Within GW (G0W0@r²SCAN), BaAsP2 (P-1, triclinic) is found to have a calculated Eg (direct) of 1.561 eV.
Within MS-PBEl, Sr2NiTaO6 (Fm-3m, cubic) (spin polarization neglected) is found to have a density of states N(E) averaged over approximately EF ± 0.4 eV of 0.301 states/eV per atom and a total energy relative to the FM-initialised calculation of 394.7 meV per Ni atom.
SnSi7 (P-4m2, tetragonal) (cell parameters taken from GeSi7) was studied in GFN1-xTB (tight binding), where its elastic stiffness c44 equals 39.46 GPa, its polycrystalline Poisson's ratio ν (Hill average) equals 0.339, its polycrystalline longitudinal sound velocity equals 7.094 km s⁻¹, its shear sound speed (polycrystalline) equals 3.500 km s⁻¹ and its elastic-constant Debye temperature TD equals 416.0 K.
Within r²SCANh, Cd4Zn2S3Te3 (P3m1) is found to have a calculated Eg (direct) of 1.081 eV.
Ni2Se3 (R-3) was studied in MACE-MPA-0 (machine-learned potential), where its atomic volume equals 17.8 Å³ per atom.
CoRh3Cu4Al8 (Imm2) (+0.75% biaxial strain in the (001) plane) was studied in PET-OMat-S (machine-learned potential), where its atomic volume equals 13.4 Å³ per atom.
Within SevenNet-l3i5 (machine-learned potential), CsBrF2 (R-3m, rhombohedral) (remark: doubtful: it relaxed to a cell whose proportions differ from the given one's by over 8%; without LO-TO splitting) is found to have a highest Γ-point phonon frequency of 375 cm-1.
wurtzite ZnTe (ε_biax = -0.8% in the (10-10) plane) was studied in TASK, where its harmonic mean of the directional hole effective masses equals 0.373 m_e. When unstrained ZnTe (F-43m) is measured, the hole mass is 0.65 m_e (298 K).
Within DFT-r2SCAN, Sr3Ta2O8 (R-3m, rhombohedral) (-2% axial strain in the [1-100] direction) is found to have a unit cell dimension c of 20.22 Å, a mass per unit volume of 6.135 g cm⁻³, an average distance from each atom to its closest neighbor of 1.993 Å, a shortest O–neighbor distance in the first coordination shell of 1.841 Å, a first-shell O bond distance (max.) of 1.859 Å and an avg. transverse strain εT of 0.554 %.
Within DFT (LDA), In3Ga4P6As (R3m, rhombohedral) is found to have an effective mass of electrons of 0.06 m_e.
AuSnBi (C2, monoclinic) was studied in DFT-HSE06 (remark: doubtful: it includes the strain energy of another functional's geometry), where its formation energy from the elements equals 0.03 eV atom⁻¹.
Within HSE12s, TiNi6Ga (P4/mmm, tetragonal) (+3.6% [100]/[001] shear strain) is found to have a density of states N(E) averaged over approximately EF ± 0.2 eV of 0.444 states/eV per atom, an E(ε) − E(0) of 5.634 meV/atom and a shear stress τ of 4.534 GPa.
Within SCAN, YSc2Pd3 (P4/mmm) (at 2.5 GPa) is found to have a density of states N(E) averaged over approximately EF ± 0.2 eV of 0.576 states/eV per atom.
wurtzite InSb (P6_3mc, hexagonal) (+1.2% axial strain in the [0001] direction) was studied in DFT (LDA), where its atomic volume equals 33.4 Å³ per atom. When unstrained InSb (F-43m) is measured, the volume is 34.12 Å³/atom (diffraction).
Within WC, Y4Ag3Zn (P4/mmm, tetragonal) (remark: doubtful: it includes the strain energy of another functional's geometry) is found to have a formation energy from the elements of -0.36 eV atom⁻¹.
ZrAl3-type Pd3In (I4/mmm) (-0.5% biaxial strain in the (001) plane) was studied in PET-OMat-S (machine-learned potential), where its E(ε) − E(0) equals 0.294 meV/atom and its average in-plane stress (tensile positive) equals -0.577 GPa.